Calculated properties

rhombohedral RuGaCl6 [#148], (0001) plane strained biaxially by +3% | r²SCAN | volume 21.7 Å³ per atom
trigonal Ni3CuAl6 [#156] | PBEsol | volume 13.7 Å³ per atom
trigonal In2NiAu3Sn3 [#156] | r²SCAN+rVV10 | volume 22.3 Å³ per atom
MgCdS2 [P3m1] | PBEsol | volume 23.7 Å³ per atom
orthorhombic MgZn3S2Se2 [#25] | PET-MAD-S 1.6 (machine-learned potential) | volume 21.9 Å³ per atom
tetragonal Ta2NbMo3 [#139], (001) plane strained biaxially by -1.5% | PBEsol | volume 16.0 Å³ per atom
trigonal Cs2AgCoCl6 [#164] | PET-OMat-S (machine-learned potential) | volume 31.2 Å³ per atom
ZrCo2Ge3 [I4/mmm], -2% biaxial strain in the (001) plane | PBEsol | volume 14.6 Å³ per atom
orthorhombic SeO2 (selenium dioxide) [#19] | PET-OMAD-S+D3(BJ) (machine-learned potential) | volume 13.8 Å³ per atom [expt.: SeO2 (P42/mbc): volume = 14.75 Å³/atom (286 K, diffraction)]
rhombohedral AgBiTe2 (silver bismuth telluride) [#160] | HSE06 (remark: doubtful: it relaxed to a cell whose proportions differ from the given one's by over 8%) | volume 37.9 Å³ per atom [expt.: AgBiTe2 (P-3m1): volume = 29.89 Å³/atom (diffraction)]
monoclinic C2H8N4O3 [#14], pressurized to 2 GPa | HSE06+D3(BJ) | volume 7.8 Å³ per atom [expt.: C2H8N4O3 (P21/c) at ambient pressure: volume = 8.65 Å³/atom (293 K, diffraction)]
orthorhombic Mn2FeCo [#38], (001) plane strained biaxially by -0.5% | PBEsol | volume 10.0 Å³ per atom
rhombohedral SrBiFeNbO6 [#146], (0001) plane strained biaxially by -0.75% | r²SCAN | volume 13.1 Å³ per atom
C54 titanium digermanide | PBEsol | volume 15.5 Å³ per atom [expt.: volume = 15.97 Å³/atom (diffraction)]
trigonal Mg2HgCdSe4 [#143] | HSE06 | volume 27.8 Å³ per atom
orthorhombic Cu7PtAu [#44], (100) plane strained biaxially by +0.8% | PBEsol | volume 12.6 Å³ per atom